Simulation summary

[LDA] GaInN2 in No. 156, under biaxial strain of +1% in the (10-10) plane: computed bandgap = 0.32 eV; vs experiment: In0.5Ga0.5N (alloy, wurtzite, P63mc): band gap = 1.75 eV (film, 295 K, optical absorption)
[revPBE] hcp yttrium, 6 GPa: computed bandgap = 0.00 eV; vs experiment: Y (α, P63/mmc) at ambient pressure: band gap = 0 eV (a metal, no gap)
[mBJ] SnCs4S4 in No. 215, under biaxial strain of +3.6% in the (001) plane, other dimensions fixed: computed bandgap = 3.40 eV
[PBE] Y2Al3BN6 in P3m1, on the lattice of In2Al3BN6: computed bandgap = 1.77 eV
[HSEsol] WO3 in Pm-3m, -0.8% biaxial strain in the (110) plane: computed bandgap = 1.63 eV; vs experiment: unstrained WO3 (P21/c): band gap = 2.7 eV
[GW (G0W0 from PBEsol)] SnCdGe2O7 in No. 5, under biaxial strain of -2.4% in the (001) plane: computed bandgap = 3.84 eV
[HSE06@PBE] AlBN2 in P-62m, at 4 GPa: computed bandgap = 3.21 eV
[revPBE] Mg4Se3Te in No. 156: computed bandgap = 1.87 eV
[HSE06@PBE] Hf2SrBaO6 in No. 123, under biaxial strain of +0.8% in the (001) plane: computed bandgap = 5.31 eV
[GW (G0W0 from PBE)] Sn3S2Se4 in No. 146, 0.5 GPa: computed bandgap = 0.98 eV
[LDA] cubic perovskite CaSnO3 in Pm-3m, at 4 GPa: computed bandgap = 1.90 eV; vs experiment: CaSnO3 (Pnma) at ambient pressure: band gap = 4.6 eV (powder, diffuse reflectance)
[PBEsol] CoCuGeSi in Pmc21, -2.4% uniaxial strain along [010]: computed bandgap = 0.00 eV
[HSE06@PBE] MgSn5O6 in No. 99: computed bandgap = 0.94 eV
[HSE03] SnTiBa2O6 in No. 123, 4 GPa: computed bandgap = 4.00 eV
[PBEsol+U] NiMgO2 in No. 166: computed bandgap = 3.07 eV
[PBE0@PBE] NbAlPb2O6 in No. 123: computed bandgap = 2.99 eV
[PW91] Zr2HfN3 in No. 139: computed bandgap = 0.00 eV
[LDA] Ni4ZrAs2 in No. 136, under biaxial strain of -2% in the (001) plane: computed bandgap = 0.00 eV
[LDA] Lu6AuCd in Pm-3: computed bandgap = 0.00 eV
[PBEsol] MoTe2 (molybdenum ditelluride), 2D sheet, in-plane strain: -1%, biaxial: computed bandgap = 1.19 eV
[PBE+U] Cd5Hg2S6Te in No. 160, in the unit cell of Hg2Zn5S6Te: computed bandgap = 0.00 eV
[HSE06@PBE] ZnCdMgO3 in No. 156, +1.5% uniaxial deformation along [0001]: computed bandgap = 1.92 eV
[r2SCAN] TaCu2LaBa2O8 in No. 123: computed bandgap = 0.00 eV
[mBJ] InGaO3 in No. 161: computed bandgap = 3.77 eV; vs experiment: InGaO3 (β-Ga2O3 type, C2/m): band gap = 3.3 eV (approximate)
[AM05+U] Ni2AsBr in P-4m2, +2.4% uniaxial strain along [100] (remark: doubtful: the gap is so narrow that the bands may be crossed or inverted): computed bandgap = 0.11 eV
[HSE06@PBE] Ge2Bi2Te5 in Cm, -1% uniaxial strain along [010] (remark: doubtful): computed bandgap = 0.51 eV
[LAK] beta-tridymite SiO2 in P63/mmc, -1.2% uniaxial strain along [11-20]: computed bandgap = 5.56 eV; vs experiment: unstrained SiO2 (amorphous, fused silica): band gap = 8.9 eV
[GW (G0W0 from PBE)] Nowotny–Juza lithium zinc phosphide: computed bandgap = 1.79 eV; vs experiment: band gap = 2.04 eV (half-Heusler)
[revPBE] TaTiC2 in No. 160, under biaxial strain of +2% in the (0001) plane, other dimensions fixed: computed bandgap = 0.00 eV
[r2SCAN] Al2YLaO6 in No. 44, under biaxial strain of +0.5% in the (001) plane: computed bandgap = 4.74 eV
[HSE06@PBE] AgLaO2 in No. 166, +2% uniaxial deformation along [0001]: computed bandgap = 4.21 eV
[PBEsol] Li2SrSiO4 in P3121, +1.12% shear strain between [11-20] and [1-100]: computed bandgap = 4.68 eV